First-principles data

Within SevenNet-0 (machine-learned potential), alpha-Na2IrO3 (under uniaxial strain of +2.4% in the [010] direction, other dimensions fixed) is found to have a strain energy Es of 3.182 meV atom⁻¹ and a stress along the uniaxial loading direction (positive for tension) of 3.547 GPa.
A sheet of GeTiO3 was studied in PBEsol+U (remark: doubtful), where its E_vac − E_CBM equals 3.77 eV.
ordered Ge0.75Si0.25O2 (P2/m) ((100) in-plane biaxial strain of +2%, no out-of-plane cell relaxation) was studied in revTPSS, where its harmonic mean of the directional hole effective masses equals 1.383 m0, its strain energy Es equals 13.20 meV atom⁻¹ and its average in-plane normal stress (+ tensile, − compressive) equals 11.43 GPa.
Co3NiSi4 (R3) ((0001) in-plane biaxial strain of -2%) was studied in DFT (PBEsol), where its density of states N(E) averaged over approximately EF ± 0.2 eV equals 0.395 states/eV per atom and its average in-plane normal stress (+ tensile, − compressive) equals -9.344 GPa.
Within DFT (PBEsol), Li2TaNbS6 (R-3) (-1.5% uniaxial strain along [0001]) is found to have a lattice constant a of 6.251 Å, a c-axis length of 16.27 Å, a crystallographic density Dx of 4.343 g cm⁻³, a mean nearest-neighbour (NN) spacing of 2.426 Å, a min. Li–1NN distance of 2.475 Å and a longest Li–X distance (X = first-shell neighbor) of 2.644 Å.
Fe3Co2Ni (P2/m) (+2% biaxial strain in the (100) plane) was studied in DFT (PBE), where its atomic volume equals 11.8 A^3/atom.
Within SevenNet-l3i5 (machine-learned potential), PtIrGeSi (Pm) is found to have an atomic volume of 15.8 A^3/atom.
Within PBE+D3(BJ), chloromagnesite (MgCl2) (remark: without LO-TO splitting) is found to have an ω_max(Γ) of 345 cm⁻¹.
RuCo3Si8 (R-3m) (under uniaxial strain of +2.4% in the [1-100] direction) was studied in DFT (PBE), where its lattice constant a equals 3.844 Å, its c-axis length equals 38.64 Å, its crystallographic density Dx equals 5.161 g cm⁻³, its mean nearest-neighbour (NN) spacing equals 2.314 Å, its min. Co–1NN distance equals 2.263 Å and its longest Co–X distance (X = first-shell neighbor) equals 2.358 Å.
ilmenite CdTiO3 (R-3) (+2% biaxial strain in the (0001) plane, other dimensions held) was studied in GLLB-SC, where its computed minimum direct band gap equals 5.186 eV. When CdTiO3 (R-3) is measured, the band gap is 3.98 eV (film, 125.07 nm, UV-Vis transmission).
NaZn2Ge2 (I4/mmm) (under uniaxial strain of +2% in the [001] direction, other dimensions fixed) was studied in PBE+D3(BJ), where its density of states N(E) averaged over approximately EF ± 0.2 eV equals 0.194 states/eV per atom, its strain energy Es equals 2.753 meV atom⁻¹ and its stress along the uniaxial loading direction (positive for tension) equals 2.249 GPa.
Mn3Ge (Pm-3m) was studied in PW91, where its computed electronic band gap equals 0.00 eV. As measured, Mn3Ge (phase not stated) has a band gap of 0 eV (a metal, no gap).
ordered Ga0.5InAl0.5O3 (R3) was studied in DFT (PBEsol), where its Debye temperature derived from elastic moduli equals 537.5 K.
Within rev-vdW-DF2, Cr2MoCN2 (Amm2) is found to have an electronic DOS g(EF) of 0.581 states/eV per atom.
SnSi4Ge5 (I-4) (-0.5% uniaxial strain along [001]) was studied in r2SCAN meta-GGA, where its atomic volume equals 22.5 A^3/atom.
Ta2Nb2CN3 (I4/mmm) ((001) in-plane biaxial strain of +3%, no out-of-plane cell relaxation) was studied in r2SCAN meta-GGA, where its density of states N(E) averaged over approximately EF ± 0.2 eV equals 0.487 states/eV per atom, its strain energy Es equals 46.07 meV atom⁻¹ and its average in-plane normal stress (+ tensile, − compressive) equals 20.94 GPa.